{"formula": "Fe4CoPd3Al8", "sg": "I4/mmm", "xc": "r2SCAN+rVV10", "density [g/cm³]": 6.60, "energy above competing phases [meV/atom]": 34, "cohesive energy [eV/atom]": 4.74, "states at Fermi level [per eV per atom]": 0.26}
{"formula": "orthorhombic GaSbS3", "sg": "Pnma", "xc": "optB86b-vdW", "volume [Å³ per atom]": 22.6}
{"formula": "Fe8O9(OH)6", "sg": "Pm", "xc": "r2SCAN+U+rVV10", "shear modulus [GPa]": 65, "Young's modulus [GPa]": 168}
{"formula": "orthorhombic AsTeCl(101) surface", "sg": "Pnma", "xc": "r2SCAN+rVV10", "surface energy [J/m²]": 0.23}
{"formula": "Be3N2", "sg": "Ia-3", "xc": "DFT (r2SCAN)", "net magnetic moment [μB per atom]": 0.00}
{"formula": "Zn3As2", "sg": "Cmcm", "case": "no spin", "lab value": "Zn3As2 (Pn-3m): volume = 19.61 Å³/atom (diffraction)", "xc": "r2SCAN+rVV10", "volume [Å³ per atom]": 20.2}
{"formula": "NbCrMnGaC2", "sg": "P-6m2", "xc": "DFT (r2SCAN)", "largest atomic moment [μB]": 2.43, "magnetisation [T]": 0.00, "size of the spin polarisation at Fermi level [%]": 0.00, "lead of parallel spins over the best other order [meV per magnetic atom]": -14}
{"formula": "rhombohedral NiTcO3", "sg": "R3c", "xc": "r2SCAN+U", "density [g/cm³]": 6.51}
{"formula": "V5Ru2Pt3", "sg": "P21/m", "xc": "DFT (r2SCAN)", "volume [Å³ per atom]": 13.9}
{"formula": "trigonal LiSbS2", "sg": "P-3m1", "xc": "r2SCAN+rVV10", "calculated band gap [eV]": 1.24}
{"formula": "Ir2O3F", "sg": "C2/m", "xc": "DFT (r2SCAN)", "formation energy [eV per atom]": -1.00}
{"formula": "Mn2Co3NiSi3", "sg": "P63/mcm", "case": "(10-10) surface", "xc": "DFT (r2SCAN)", "surface energy [J/m²]": 1.84}